{"formula": "HfO4Sn", "sg": "Cmmm", "case": "(100) biaxial strain, ε = -2.25%", "xc": "HSE06+BSE", "refractive index n at 589 nm with electron-hole interaction": 2.059}
{"formula": "CN", "sg": "Pnnm", "case": "uniaxial strain ε = +1% along [010]", "experiment": "CN (Pbca): refractive index = 1.462 (film, at 670 nm, 100 K, two-laser interferometry)", "xc": "HSE06+BSE", "refractive index n at 589 nm with electron-hole interaction": 2.282}
{"formula": "FrCdCl3", "sg": "Pm-3m", "case": "+1.5% shear strain between [110] and [001]", "xc": "HSE06+BSE", "refractive index n at 589 nm with electron-hole interaction": 2.022}
{"formula": "Si2N2O", "sg": "Cmc21", "case": "+1.12% shear strain between [001] and [100]", "experiment": "unstrained Si2N2O (Cmc21): refractive index = 1.74 (at 589 nm, least principal value)", "xc": "HSE06+BSE", "refractive index n at 589 nm with electron-hole interaction": 1.921}
{"formula": "two-layer pseudowollastonite (CaO3Si)", "case": "(001) biaxial strain, ε = -1%", "experiment": "unstrained CaO3Si (pseudowollastonite, C2/c): refractive index = 1.611 (at 589 nm)", "xc": "G0W0+BSE", "refractive index n at 589 nm with electron-hole interaction": 1.692}
{"formula": "GeO4Sr2", "sg": "Ama2", "xc": "HSE06+BSE", "refractive index n at 589 nm with electron-hole interaction": 1.900}
{"formula": "SiGeO4", "sg": "P2/c", "xc": "HSE06+BSE", "refractive index n at 589 nm with electron-hole interaction": 1.919}
{"formula": "Al3AsP2", "sg": "P3m1", "xc": "HSE06+BSE", "refractive index n at 589 nm with electron-hole interaction": 3.175}